First-principles data

Q: What does LDA give for Lu₂GaScO₆ (P6̄m2, no. 187) (+3% uniaxial strain along [1-100])?
A: The cell volume per atom is 12.2 Å^3/atom.

In the lab, InP (F-43m) shows a volume of 25.03 Å³/atom (diffraction).
Q: What does PBE give for NaCl-type InP?
A: The cell volume per atom is 21.3 Å^3/atom.

Q: What does PBE give for ordered Hf₀.₁₂₅Zr₀.₈₇₅N (I4/mmm, no. 139) (+1% uniaxial strain along [100])?
A: The cell volume per atom is 12.2 Å^3/atom.

Experiment gives SiC (F-43m) a volume of 10.35 Å³/atom (diffraction).
Task: estimate the PBEsol result for 3C-SiC (F-43m).
Answer: cell volume per atom 10.4 Å^3/atom